Calculated properties

Task: estimate the HSE06 result for LuBiSe3 (Fddd).
Answer: computed least direct gap 1.79 eV

Task: estimate the r2SCAN+U result for Sr4Fe2O7 (C2/m).
Answer: computed least direct gap 2.30 eV

Task: estimate the HSE06+D3 result for HfGeBr6 (R-3).
Answer: computed least direct gap 3.00 eV, density 5.28 g/cm³ and energy above competing phases 29 meV/atom

Task: estimate the HSE06 result for BaPb(BO3)2 (R-3).
Answer: computed least direct gap 4.17 eV

Q: What does HSE06 give for Tl2Be3S4 (Ibam)?
A: The computed least direct gap is 1.87 eV.

Task: estimate the HSE06 result for KCuZrSe3 (Cmcm).
Answer: computed least direct gap 1.00 eV
As measured, KCuZrSe3 (Cmcm) has a band gap of 0.9 eV (powder, diffuse reflectance).

Task: estimate the HSE06 result for RbCuS (P6_3/mmc).
Answer: computed least direct gap 1.57 eV

Q: What does HSE06 give for Cs4RbBr5 (R-3m)?
A: The computed least direct gap is 5.70 eV.

Q: What does HSE06 give for KPb2Br5 (I4/mcm)?
A: The computed least direct gap is 3.85 eV.
Experiment gives KPb2Br5 (monoclinic, P21/c) an optical gap of 3.46 eV (optical absorption edge).

Task: estimate the HSE06 result for MgNiBr6 (Pnn2).
Answer: computed least direct gap 1.29 eV

Q: What does HSE06+D3 give for BaPbF4 (P4/nmm)?
A: The computed least direct gap is 5.30 eV, the density is 6.75 g/cm³ and the energy above competing phases is 47 meV/atom.

Task: estimate the r2SCAN+U+rVV10 result for MnCrBr4 (Fdd2).
Answer: computed least direct gap 1.35 eV

Q: What does r2SCAN give for Ag3F8 (P-1)?
A: The computed least direct gap is 0.72 eV.

Q: What does HSE06 give for SrAuF (P4/nmm)?
A: The computed least direct gap is 1.06 eV.

Task: estimate the HSE06 result for Tl2HgTe4 (I-4).
Answer: computed least direct gap 0.42 eV

Q: What does HSE06 give for NaYSe2 (P2/m)?
A: The computed least direct gap is 1.79 eV.